Calculated properties

When the scandium hafnium antimonide Sc3Hf2Sb3 (P6_3/mcm) is calculated with r2SCAN+rVV10, the volume per atom is 22.2 A^3/atom.

We ran r2SCAN+U on K3V3O8 (P-3m1) and found that its volume per atom is 14.5 A^3/atom.

When BaAuGa (P63/mmc) is calculated with DFT (LDA), the volume per atom is 26.2 A^3/atom.

When the lead telluride Pb8Te (I4/mmm) is calculated with DFT (r2SCAN), the volume per atom is 31.2 A^3/atom.

We ran DFT (r2SCAN) on Sc2GeS (I41/amd) and found that its volume per atom is 19.4 A^3/atom.

When the copper tantalum telluride CuTa2Te4 (Pm) is calculated with DFT (r2SCAN), the volume per atom is 24.7 A^3/atom.

In experiments on Cd2Nb2O7 (Fd-3m), the volume is 12.67 Å³/atom (diffraction). We ran DFT (r2SCAN) on Cd2Nb2O7 (Fd-3m) and found that its volume per atom is 12.8 A^3/atom.

When In2(CN2)3 (R-3c) is calculated with hybrid DFT (HSE06), the volume per atom is 14.2 A^3/atom.